Computed values

## Ni3CoP8 (space group R-3, No. 148), (10-11) face, no spin
DFT-r2SCAN results
surface energy: 1.22 J/m2

## CsPa3O8 (space group Cmcm)
r²SCAN+rVV10 results
density: 6.46 g/cm³
energy above competing phases: 201 meV/atom
cohesive energy: 7.15 eV/atom

## scandium niobate (space group C2/m, No. 12)
DFT-r2SCAN results
calculated band gap: 3.73 eV
experiment: ScNbO4 (monoclinic wolframite-type, P2/c): band gap 4.8 eV (powder, UV-vis diffuse reflectance)

## orthorhombic strontium stannate (space group Pnma, No. 62)
DD-r²SCANH with spin-orbit coupling results
calculated band gap: 4.73 eV
experiment: band gap 4.16 eV

## CuNi2La2 (space group Cmcm, No. 63), (010) face, no spin
DFT-r2SCAN results
work function: 2.36 eV

## Mo6ZnP (space group Pm-3), (211) surface
DFT-r2SCAN results
surface energy: 2.63 J/m2

## Ag2CuPO4 (space group P1)
DFT-r2SCAN results
net magnetic moment: 0.00 μB/atom

## Ni2NaGe2 (space group I4/mmm, No. 139), (103) face, no spin
DFT-r2SCAN results
surface energy: 0.84 J/m2

## titanium dioxide (space group I4/m, No. 87)
DFT-PBEsol results
bulk modulus: 145 GPa
experiment: TiO2 (rutile, P42/mnm): bulk modulus 215 GPa

## orpiment (arsenic trisulfide) (space group P21/c, No. 14)
r²SCAN+rVV10 results
density: 3.46 g/cm³
energy above competing phases: -27 meV/atom
cohesive energy: 3.24 eV/atom
experiment: density 3.5 g/cm³ (orpiment, specific gravity); As2S3 (phase not stated): cohesive energy 3.32 eV per atom (heats of formation)

## HfTaTc2 (space group Fm-3m), (211) surface
DFT-r2SCAN results
work function: 3.88 eV

## BeGaAlO4 (space group Imma)
DFT-r2SCAN results
formation energy: -2.70 eV/atom

## MoNb2TiO10 (space group P21, No. 4)
rev-vdW-DF2 results
density: 4.23 g/cm³
energy above competing phases: 55 meV/atom

## Ac2BaGeSe2 (space group Pmma, No. 51)
r²SCAN+rVV10 results
shear modulus: 31 GPa
Young's modulus: 78 GPa

## CdPd7BrF15 (space group P1), (101) surface
DFT-r2SCAN results
remark: may be polar
surface energy: 0.59 J/m2

## Ni4Co4Sc5Si2 (space group I41/a, No. 88)
DFT-r2SCAN results
shear modulus: 67 GPa
Young's modulus: 175 GPa